{"compound": "trigonal titania", "space_group": "P3_121, no. 152", "system": "(10-11) surface plane, 3.9 Å thick film", "experiment": "TiO2 (phase not stated): ionisation energy = 7.3 eV", "method": "LDA+U", "IP [eV]": 8.15}
{"compound": "AuCu2Sn", "space_group": "Ama2", "method": "PET-OMAD-S (machine-learned potential)", "G_H [GPa]": 27.63, "Young's modulus (Voigt–Reuss–Hill average) [GPa]": 76.40, "Voigt-Reuss-Hill Poisson ratio ν_VRH": 0.383, "longitudinal wave velocity of the polycrystalline aggregate [km s⁻¹]": 3.519, "S-wave velocity of the polycrystalline material [km s⁻¹]": 1.534, "elastic Debye temperature θ_D [K]": 206.2}
{"compound": "cubic gold", "space_group": "Fm-3m, no. 225", "method": "WC", "near-Fermi-level density of states (DOS, window half-width ≈ 0.4 eV) [states/eV per atom]": 0.284}
{"compound": "monoclinic GeSe4Sn", "space_group": "P2/m, no. 10", "system": "2D sheet, 2-layer stack", "method": "DFT-LDA", "near-Fermi-level density of states (DOS, window half-width ≈ 0.2 eV) [states/eV per atom]": 0.196}
{"compound": "monoclinic PdPtTe4", "space_group": "P2_1/c, no. 14", "system": "point defect V(Pd)[0], 24-site supercell", "method": "DFT (PBEsol)", "mean outward NN displacement Δr around the defect [Å]": -0.048, "greatest distance moved by any host atom [Å]": 0.088}
{"compound": "monoclinic magnesium metavanadate", "space_group": "C2/m, no. 12", "system": "(110) surface plane, 6.5 Å thick film", "method": "DFT (PBEsol)", "IP [eV]": 7.51}
{"compound": "gallium(III) nitride", "system": "(110)-oriented film, t ≈ 11 Å, outermost Ga atoms replaced with B", "method": "DFT (PBE)", "calculated E_g^dir [eV]": 1.590}
{"compound": "rhombohedral AsGa4Sb3", "space_group": "R3m, no. 160", "system": "point defect V(As)[0], 32-site supercell", "method": "DFT (PBEsol)", "mean outward NN displacement Δr around the defect [Å]": -0.325, "greatest distance moved by any host atom [Å]": 1.152}
{"compound": "Sn3Ge2SiN8", "space_group": "Pm", "system": "V substituting for Sn (site 3 of 3), 1 in 9", "method": "PET-OMat-S (machine-learned potential)", "substitution energy E_sub [eV]": -2.13}
{"compound": "NiZn", "system": "(110)-oriented film, ≈8-Å-thick layer", "method": "DFT (PBE)", "cell parameter a [Å]": 3.280, "b [Å]": 3.842, "average nearest-neighbor distance ⟨d_NN⟩ [Å]": 2.489, "thickness excluding van der Waals radii [Å]": 5.954}
{"compound": "monoclinic AlGa2In3N6", "space_group": "Cm, no. 8", "method": "rSCAN", "remark": "doubtful: it includes the strain energy of another functional's geometry", "E_mix (ref. InGaN2 and InAlN2, both R3m) [meV/atom]": -0.995}
{"compound": "BN", "space_group": "P-6m2", "system": "sheet, 4 layers", "experiment": "BN (P-6m2): optical gap = 6.15 eV (nanostructure, 1 layer, 4 K, deep-UV reflectance contrast)", "method": "GLLB-SC", "calculated band gap [eV]": 7.28}
{"compound": "rhombohedral Hg2STe", "space_group": "R3m, no. 160", "method": "DFT-LDA", "near-Fermi-level density of states (DOS, window half-width ≈ 0.4 eV) [states/eV per atom]": 0.110}
{"compound": "hexagonal cadmium(II) sulfide", "space_group": "P6_3/mmc, no. 194", "system": "(10-10) surface plane, 9.9 Å thick film", "method": "r2SCAN meta-GGA", "average nearest-neighbor distance ⟨d_NN⟩ [Å]": 2.689, "distance between the top and bottom atomic planes of the slab [Å]": 8.823, "min. internuclear distance [Å]": 2.670}
{"compound": "hexagonal trilithium antimonide", "space_group": "P6_3/mmc, no. 194", "experiment": "volume = 19.88 Å³/atom (diffraction)", "method": "r2SCAN meta-GGA", "volume [Å³/atom]": 19.9}
{"compound": "CoAgSi4", "space_group": "R-3m", "method": "SevenNet-0 (machine-learned potential)", "remark": "doubtful: it relaxed to a cell whose proportions differ from the given one's by over 8%", "volume [Å³/atom]": 15.4}